First-principles data

According to rev-vdW-DF2, AsS₂ (space group P3̄m1) has a formation enthalpy of -0.09 eV per atom.
According to DFT-PBEsol, Rb₃NaS₂ (space group P4̄m2) has a directionally averaged hole effective mass (harmonic mean) of 2.406 m0.
At the revTPSS level, AgAu5Sn4Sb4 (space group P-1) shows a D(E) averaged from about 0.4 eV below to about 0.4 eV above EF of 0.411 states/eV per atom.
At the DSH level, Cu2AuInTiSe4 (space group P-42m) shows a computed band gap of 2.17 eV.
At the DFT-PBEsol level, CaAl2Sb2 (space group R-3m) shows a computed band gap of 0.00 eV.
According to DFT-r2SCAN, NpPSe (space group P4/nmm) has a magnetic moment per atom of 1.23 Bohr magnetons per atom.
At the G0W0+BSE level, K₂CdTiO₄ (space group I4̄) (applied [001]–[110] shear of +3.38%) shows an EB of the lowest-lying direct exciton of 0.759 eV, a lowest bright exciton energy of 4.275 eV and an index of refraction n at a wavelength of 589 nm accounting for electron-hole attraction of 1.941.
According to PET-OMat-S (machine-learned potential), Cs₂AlGaC₄O₁₂ (space group P1̄) (+1% [100] uniaxial strain) has an E_strained − E_unstrained of 0.485 meV/atom and a tension-positive uniaxial stress of 1.135 GPa.
At the DFT-PBEsol level, MnGaAl₂ (space group I4/mmm) shows an a-axis lattice constant of 3.739 Å, a unit cell dimension c of 7.868 Å, a mass density of 5.393 g cm⁻³ and an avg. NN distance rNN of 2.644 Å.
According to DFT-r2SCAN, Cr4WC4N (space group R-3m) has a magnetic moment per atom of 0.89 Bohr magnetons per atom.
At the DFT-HSE06 level, CsK₂AsO₄ (space group I4̄2m) (uniaxially strained by +1% along [110], zero transverse strain) shows an avg. NN distance rNN of 2.138 Å, a minimum first-shell distance around Cs of 3.274 Å and a longest Cs–neighbour distance in the first coordination sphere of 3.368 Å.
At the rev-vdW-DF2 level, ZnAl2Se4 (space group R-3m) (+1% biaxial strain in the (0001) plane) shows a computed smallest valence-to-conduction band gap at the same k-point of 0.931 eV. In the lab, ZnAl2Se4 (I-4) shows a band gap of 3.52 eV (at 13 K, by optical spectroscopy, on a single crystal).